Q: What does GGA-PBEsol give for La2AsTe (R-3m, rhombohedral) (+0.5% biaxial strain in the (11-20) plane)?
A: The atomic volume is 30.7 Å³ per atom.

Q: What does r²SCAN give for AgCu2AsTe4 (I-42m, tetragonal) (-1.6% biaxial strain in the (001) plane)?
A: The wavenumber of the lowest-lying optical phonon at the Brillouin zone centre (negative if imaginary) is 37.50 cm-1.

Q: What does r²SCAN give for LaRh2Si2P (I4/mmm, tetragonal)?
A: The wavenumber of the lowest-lying optical phonon at the Brillouin zone centre (negative if imaginary) is -63.83 cm-1.

Task: estimate the HISS result for NbV2Mo3 (C2/m, monoclinic).
Answer: DOS within ~0.2 eV of EF 0.626 states/eV per atom

Q: What does M06-SX give for AlB3P4 (Cm, monoclinic) (+0.8% biaxial strain in the (010) plane)?
A: The calculated direct band gap is 1.517 eV.

Task: estimate the HSE06 result for Ca2LaTaO6 (R-3).
Answer: calculated direct band gap 5.252 eV

Task: estimate the GGA-PBEsol result for InAl3As4 (P3m1, trigonal) (remark: without LO-TO splitting).
Answer: ω_max(Γ) 369 cm-1

Q: What does PET-OMAD-S (machine-learned potential) give for K2ZnS2 (Ibam, orthorhombic)?
A: The wavenumber of the lowest-lying optical phonon at the Brillouin zone centre (negative if imaginary) is 85.27 cm-1.

Task: estimate the PET-MAD-S 1.6 (machine-learned potential) result for MgCd2STe2 (P3m1, trigonal).
Answer: B0 42 GPa

Q: What does HSEsol+SOC give for WP2 (Cmc2_1, orthorhombic) (+2% biaxial strain in the (100) plane, other dimensions held)?
A: The calculated band gap Eg is 0.00 eV.
Measurements on unstrained WP2 (Cmc21) find a band gap of 0 eV (a metal, no gap).

Task: estimate the HSE06 result for CaSi2 (P4_332, cubic).
Answer: atomic volume 21.5 Å³ per atom
Measurements on CaSi2 (P-3m1) find a volume of 22.25 Å³/atom (diffraction).

Q: What does GGA-PBEsol give for Si3C (P-3m1, trigonal)?
A: The atomic volume is 14.5 Å³ per atom.